Calculated properties

Calculations on Pt$_3$Pd$_2$Cu intermetallic [#164] with EAM (force field) yield an average volume per atom of 14.2 Å³/atom. Calculations on ErPt intermetallic [#62] with PET-OMat-S (machine-learned potential) yield an average volume per atom of 21.7 Å³/atom. Calculations on Zr$_3$Nb$_2$TaGe$_4$ (zirconium niobium tantalum germanide) [#10] with SevenNet-l3i5 (machine-learned potential) yield an average volume per atom of 18.3 Å³/atom. Calculations on ordered Ba$_{0.75}$Sr$_{0.25}$O [#65] with LDA yield an average volume per atom of 19.2 Å³/atom. With optPBE-vdW, we obtain for TeSe$_2$ [#166] an average volume per atom of 29.1 Å³/atom. Calculations on Cu2O3 [Fdd2] with r²SCAN yield an average volume per atom of 9.8 Å³/atom. Calculations on Co$_4$InSn$_4$Pb$_3$ intermetallic [#38] with r²SCAN+rVV10 yield an average volume per atom of 18.7 Å³/atom. With SevenNet-l3i5 (machine-learned potential), we obtain for Al$_5$N$_2$PSb$_2$ [#44] an average volume per atom of 17.4 Å³/atom. With MACE-MPA-0 (machine-learned potential), we obtain for NiPtBi$_2$ intermetallic [#164] an average volume per atom of 21.6 Å³/atom. With r²SCAN, we obtain for RuNi$_5$ intermetallic [#38] an average volume per atom of 11.2 Å³/atom. Calculations on ordered GaSe$_{0.5}$S$_{0.5}$ [#31] with HSE06+D3 yield an average volume per atom of 23.5 Å³/atom. With GGA-PBEsol, we obtain for ZrAu$_2$Al$_2$ intermetallic [#129] an average volume per atom of 17.9 Å³/atom. Calculations on SrCa$_3$Pt$_2$Pd intermetallic [#160] with vdW-DF-C09 yield an average volume per atom of 23.8 Å³/atom. Calculations on indium digermanate [#227] with HSE yield an average volume per atom of 10.4 Å³/atom. When In2Ge2O7 (C2/m) is measured, the volume is 12.54 Å³/atom (diffraction). Calculations on U$_4$Pd$_3$PtAu$_{16}$ intermetallic [#215] with SevenNet-0 (machine-learned potential) yield an average volume per atom of 19.9 Å³/atom. With r²SCAN, we obtain for ScTi$_2$PtN (scandium titanium platinum nitride) [#140] an average volume per atom of 14.4 Å³/atom.